PET-OMAD-S (machine-learned potential) run on Al3BP4 (Cm) finished: GH = 49.62 GPa, E_VRH = 126.4 GPa, frequency of the highest optical mode at Γ in the computed cell = 593.9 cm^-1, ΔE_mix vs. P63mc BP and P63mc AlP = 176.6 meV atom⁻¹, ν_VRH = 0.274, empirically predicted hardness HV = 7.492 GPa
r²SCAN run on ordered Cd0.6Hg0.4Se0.6Te0.4 (#8) finished: mean Hg–neighbor distance (4 nearest neighbors) = 2.757 Å
SOGGA11 run on Cs2CoS2F (P-3m1), +2.25% uniaxial strain along [0001], other dimensions held finished: strain-induced change in total energy = 1.724 meV atom⁻¹, uniaxial stress σ (positive in tension) = 1.228 GPa
rev-vdW-DF2 run on Hf2TiN2 (#12) finished: density of states within about 0.4 eV of the Fermi energy = 0.521 states/eV per atom
GGA-PBEsol run on SrNiLiGa (R3m) finished: softest optical mode frequency at q = 0 (negative if unstable) = 80.04 cm^-1
PBEsol+D3(BJ) run on antimony dioxide (#12) finished: calculated VBM–CBM gap = 2.05 eV [experimental value: SbO2 (Pna21): band gap 3.26 eV (powder, UV-vis absorption at room temperature)]
GGA-PBEsol run on ordered Mg0.4Cd0.6S0.2Se0.8 (#160), +0.75% biaxial strain parallel to (0001) finished: strain-induced change in total energy = 0.808 meV atom⁻¹, mean biaxial stress (tension positive) = 0.647 GPa
GGA-PBEsol run on In3GaP3As (Pm), -1.5% biaxial strain in the (001) plane (remark: without LO-TO splitting) finished: ω_max(Γ) = 351 cm^-1
GGA-PBEsol run on germanium(IV) oxide (#70) finished: GH = 89.79 GPa, E_VRH = 231.3 GPa, C11 = 346.7 GPa, C12 = 85.11 GPa, C13 = 130.2 GPa, C33 = 255.6 GPa [experimental value: GeO2 (amorphous): Young's modulus 43.1 GPa; GeO2 (rutile structure, P42/mnm): shear modulus 150.8 GPa (298 K, isotropic average)]
r²SCAN run on BaPdCuGa (#160) finished: density of states within about 0.2 eV of the Fermi energy = 0.585 states/eV per atom, Fermi-surface average of vF = 5.282 10⁵ m/s
GGA-PBEsol run on CrAg5 (#65) finished: transverse sound velocity vt of the polycrystalline aggregate = 1.952 km s⁻¹, θD from the mean sound velocity = 256.8 K
GGA-PBEsol run on YTi2Ge2 (I4/mmm) finished: calculated VBM–CBM gap = 0.00 eV
GGA-PBEsol run on α-rubidium azide (remark: without LO-TO splitting) finished: ω_max(Γ) = 2092 cm^-1 [experimental value: highest zone-centre phonon 2008 cm⁻¹ (infrared)]
LAK run on GaInAsBi (#156) finished: density of states within about 0.4 eV of the Fermi energy = 0.069 states/eV per atom
AM05 run on RbLiHgTe (#216) (remark: doubtful: the cell is unstable against strain in DFT) finished: C11 = 34.66 GPa, C12 = 11.24 GPa, C44 = -21.47 GPa
HSE run on Ce3SnO8 (#221) finished: ρ = 7.332 g/cc, avg. NN distance rNN = 2.265 Å, lattice parameter a = 5.326 Å, mean Ce–neighbor distance (8 nearest neighbors) = 2.328 Å, mean Sn–neighbor distance (8 nearest neighbors) = 2.244 Å